Calculated properties

Task: estimate the r²SCAN result for Cd3Zn7Al4Se15 (Cm, no. 8).
Answer: volume 24.7 Å³/atom

Task: estimate the MS2 result for H_{i} in Y2NiZn (Amm2, no. 38).
Answer: change of the cell's net moment with one H atom added 0.00 μB

Task: estimate the r²SCAN result for ZnAl2SnP4 (I-42m, no. 121).
Answer: shear modulus 47 GPa and Young's modulus 119 GPa

Task: estimate the HSE result for AgCdAsS3 (P4322, no. 95).
Answer: calculated band gap 2.20 eV
As measured, AgCdAsS3 (C2/c) has a band gap of 2.2 eV (powder).

Task: estimate the LDA result for Ta3V2Si3B (P63/mcm, no. 193).
Answer: net moment 0.00 μB/atom

Q: What does r²SCAN give for Y3HfSn8 (P-1, no. 2)?
A: The net moment is 0.00 μB/atom.

Task: estimate the r²SCAN result for Ag4Au4In (C2/m, no. 12).
Answer: net moment 0.00 μB/atom

Task: estimate the r²SCAN result for Li3VS4 (I-42m, no. 121).
Answer: shear modulus 12 GPa and Young's modulus 32 GPa

Q: What does r²SCAN give for LuBi3O6(101) (I-42m, no. 121)?
A: The surface energy is 0.56 J/m2.

Task: estimate the r²SCAN result for Hf8Cd2Al2N5 (R3m, no. 160).
Answer: net moment 0.00 μB/atom

Task: estimate the r²SCAN result for SrMgGe (Pnma).
Answer: volume 25.8 Å³/atom

Q: What does r²SCAN give for LiReN2 (P63/mmc, no. 194)?
A: The energy of formation is -0.67 eV/atom.

Q: What does rev-vdW-DF2 give for Sn2SeI2 (R-3m)?
A: The calculated band gap is 0.67 eV.

Q: What does r2SCAN+rVV10 give for HgSbTeF7 (P-1, no. 2)?
A: The shear modulus is 6 GPa and the Young's modulus is 17 GPa.

Task: estimate the r2SCAN+rVV10 result for Ba2ScS3 (C2/m, no. 12).
Answer: net moment 0.00 μB/atom

Task: estimate the r2SCAN+rVV10 result for Sr4GeTe2 (Cc, no. 9).
Answer: energy of formation -1.41 eV/atom

Task: estimate the HSE result for TlInS2 (thallium indium sulfide) (R-3m, no. 166).
Answer: complexity factor of the holes in HSE06 3.9, hole mass in HSE06, in the lightest direction 0.14 mₑ, hole mass in HSE06, in the heaviest direction 1.84 mₑ, least vertical distance from the holes' band to the next, near its edge, in HSE06 1.04 eV, assured complexity factor of the holes in HSE06 3.9 and assured density-of-states mass of the holes in HSE06 0.88 mₑ

Q: What does r²SCAN give for TiV2Tc2Co (P42/mmc)?
A: The density is 8.23 g/cm³, the energy above competing phases is 230 meV/atom, the cohesive energy is 5.42 eV/atom and the states at Fermi level is 0.73 per eV per atom.

Q: What does r²SCAN give for Cu27Se16 (Pm)?
A: The energy of formation is -0.14 eV/atom.

Task: estimate the GGA-PBEsol result for ScTiTaOs4Al(201) (P4/mmm, no. 123).
Answer: work function 4.16 eV

Task: estimate the r2SCAN+rVV10 result for NOF (nitrosyl fluoride) (P212121, no. 19).
Answer: net moment 0.00 μB/atom

Q: What does r²SCAN give for Sm2HfN3 (Immm, no. 71)?
A: The density is 9.27 g/cm³, the energy above competing phases is 265 meV/atom and the states at Fermi level is 0.09 per eV per atom.

Q: What does r2SCAN+rVV10 give for ordered CsIn0.75Al0.25Te2 (Cc, no. 9)?
A: The density is 4.76 g/cm³, the energy above competing phases is 0 meV/atom and the cohesive energy is 3.12 eV/atom.

Q: What does LDA give for LiSi2N3 (Cmc21, no. 36)?
A: The volume is 9.5 Å³/atom.